When CuGaMg (I4mm) is calculated with RPA@r2SCAN, the formation energy is -0.08 eV/atom.
We ran DFT-PBEsol on PbS₂Sr (P4/mmm) and found that its density is 5.698 g/cm³, its mean distance to the nearest neighbour is 2.965 Å, its mean distance from Pb to its 6 nearest neighbours is 2.968 Å and its mean distance from Sr to its 6 nearest neighbours is 2.968 Å.
When MgPd₂Ti (Immm) is calculated with DFT (r2SCAN), the density is 7.567 g/cm³, the mean distance to the nearest neighbour is 2.728 Å and the mean distance from Ti to its 8 nearest neighbours is 2.728 Å.
We ran hybrid DFT (HSE06) on Ir2Au (Fd-3m) and found that its calculated band gap is 0.00 eV.
When AlAuMg₂Pd (C2/c) is calculated with EAM (force field) (remark: doubtful: it relaxed to a cell whose proportions differ from the given one's by over 8%), the highest zone-centre vibration of the computed cell is 291.9 cm⁻¹ and the energy of mixing from Mg2Pd2Al and Mg2Au2Al in the Immm structure is -3.179 meV/atom.
We ran mBEEF on TaW2NbP4 (P-6m2) and found that its volume is 14.8 Å³/atom.
We ran rev-vdW-DF2 on ordered Ba₂Zn₀.₅Cd₀.₅ (Cmmm) (-4.5% biaxial strain in the (001) plane) (remark: without LO-TO splitting) and found that its highest zone-center phonon frequency is 154 cm-1.
We ran DFT-PBEsol on ordered Ga₀.₇₅Al₀.₂₅P (Pm) and found that its mean electronic relative permittivity is 9.911 and its long-wavelength refractive index (mean over directions) is 3.148.
We ran DFT (LDA) on AlC₂Zr (P4/mmm) and found that its volume is 11.2 Å³/atom.
We ran DFT-PBEsol on La2YTl3S3TeSe2 (P1) and found that its static dielectric constant is 22.0.
We ran hybrid DFT (HSE06) on CeCo₂MgP₂ (P3̄m1) and found that its density of states within about 0.2 eV of the Fermi level is 0.187 states/eV per atom.
We ran DFT (r2SCAN) on CrTiSiC3 (P3m1) and found that its volume is 11.5 Å³/atom.
In the lab, GeO2 (P3121) shows a band gap of 6.6 eV (hexagonal, quartz type). We ran SG4 on alpha-quartz GeO₂ and found that its calculated band gap is 3.45 eV.
We ran DFT-PBEsol on CaZrO3 (R-3) (remark: doubtful) and found that its hole mass (harmonic mean over directions) is 2.420 m_e.
We ran hybrid DFT (HSE06) on Zn2SnTeSe3 (Cm) and found that its volume is 27.6 Å³/atom.
Experimentally, Cd0.25Zn0.75O (alloy, P63mc) has a band gap of 2.46 eV (film, near-band-edge luminescence). When ordered Cd₀.₂₅Zn₀.₇₅O (R3̄m) is calculated with PBEsol+U, the calculated smallest direct gap is 0.997 eV.
When As₃ScSe₄Te₂ (Cm) is calculated with MS0 (remark: doubtful: it includes the strain energy of another functional's geometry), the formation energy is -0.43 eV/atom.
We ran DFT-PBEsol on MgPb3S2Se2 (R-3m) (remark: doubtful: the gap is so narrow that the bands may be inverted) and found that its hole mass (harmonic mean over directions) is 0.194 m_e.
When Ba2MgCdPt4In2 (C222) is calculated with DFT-PBEsol, the longitudinal speed of sound in a polycrystal is 3.308 km/s, the transverse speed of sound in a polycrystal is 1.479 km/s and the elastic Debye temperature is 174.5 K.
We ran PET-OMAD-S (machine-learned potential) on Ca2Rh (Fm-3m) (remark: without LO-TO splitting) and found that its highest zone-center phonon frequency is 203 cm-1.
When Al₃NiTa₂ (P6₃/mmc) (at 10 GPa) is calculated with DFT (r2SCAN), the volume is 13.9 Å³/atom.
When LuScSe₂ (R3m) is calculated with r2SCAN+SOC, the volume is 21.4 Å³/atom.
When N₂O₂Pt (R3̄m) (at 3 GPa) is calculated with SOGGA11-X, the calculated smallest direct gap is 6.313 eV.
When Cd₃SSe₄Sn₂ (Imm2) is calculated with r2SCANh, the calculated smallest direct gap is 2.651 eV.